Calculated properties

PBEsol run on Ge5CSi10 (P1) finished: ΔH_f = 0.1 eV/atom
PBE+U run on K3NiO3 (C2/m) finished: lattice parameter a = 7.205 angstrom, cell parameter along the b axis = 11.09 angstrom, c = 6.489 angstrom, cell angle beta (conventional cell) = 101.6 °
PBEsol run on InGaNSb (P3m1), P = 1.5 GPa finished: calculated E_g = 0.0 eV
HSE06@PBE run on YSeH (P-6m2), uniaxial strain ∥ [11-20]: +1.2% finished: calculated minimum direct band gap = 2.750 eV
PET-MAD-S 1.6 (machine-learned potential) run on Al4PAsSb2 (P3m1) finished: V/N = 25 Å³/atom
PBE+D3(BJ) run on ZrSe2 (P-3m1) finished: lowest zone-center optical phonon frequency (negative if imaginary) = 100.6 cm-1
LDA run on HfZr4TiN6 (Pm) (remark: doubtful: it includes the strain energy of another functional's geometry) finished: ΔH_f = -2.2 eV/atom
PBE run on cubic perovskite strontium titanium trioxide, P = 3 GPa finished: compression modulus = 183 GPa [measured: SrTiO3 (perovskite, Pm-3m): bulk modulus = 174 GPa (isotropic aggregate)]
LDA run on CaLa2HfO6 (P2_1/c), cell parameters taken from SrLa2HfO6 finished: calculated minimum direct band gap = 4.389 eV
PBEsol run on niobium(III) nitride (P6_3mc) finished: electronic density of states near the Fermi level (within about 0.2 eV) = 0.295 states/eV per atom, ⟨v_F⟩ = 3.211 10⁵ m/s
PBE run on PdPtSe2 (P-3m1) finished: ΔH_f = -0.2 eV/atom
LDA run on HgSnNP (P-6m2) finished: calculated E_g = 0.0 eV
MACE-MPA-0+D3(BJ) (machine-learned potential) run on rock-salt silver monochloride finished: V/N = 21 Å³/atom [measured: volume = 21.33 Å³/atom (diffraction)]
PBEsol run on ScInN2 (R-3m), -4.5% uniaxial strain along [0001], other dimensions held finished: mean distance to the closest neighbouring atom = 2.229 angstrom, min. Sc–1NN distance = 2.211 angstrom, distance from Sc to its farthest first-shell neighbor = 2.211 angstrom
PBE run on wurtzite gallium mononitride (P6_3mc), P = 6 GPa finished: V/N = 11 Å³/atom [measured: GaN (P63mc) at ambient pressure: volume = 11.52 Å³/atom (diffraction)]
LDA run on GaAlO3 (Pm-3m) finished: ΔH_f = -1.9 eV/atom
WC run on Ge2SSe, sheet finished: electron affinity (EA) = 3.4 eV
PBE run on GaAl2BSb4 (Pm) finished: ΔH_f = 0.1 eV/atom
PBEsol run on Fe7Pt8Ni (Cmmm), under biaxial strain of -3% in the (001) plane finished: magnetization M = 1.4 μB per atom
PET-OMat-S (machine-learned potential) run on potassium metaaluminate (Fd-3m) finished: compression modulus = 92 GPa
r²SCAN run on MnFeCo2Ni4 (Pmm2), uniaxial strain ∥ [100]: +1% finished: magnetization M = 1.6 μB per atom
GFN1-xTB (tight binding) run on Si5GeN8 (Pm), under biaxial strain of -0.8% in the (100) plane finished: V/N = 11 Å³/atom
PBE0@PBE run on zinc-blende BP (F-43m) finished: calculated E_g = 2.6 eV [measured: band gap = 2.0 eV (298 K)]
LDA run on PdNi (R-3m), started as R-3m (remark: doubtful: it includes the strain energy of another functional's geometry) finished: ΔH_f = 0.1 eV/atom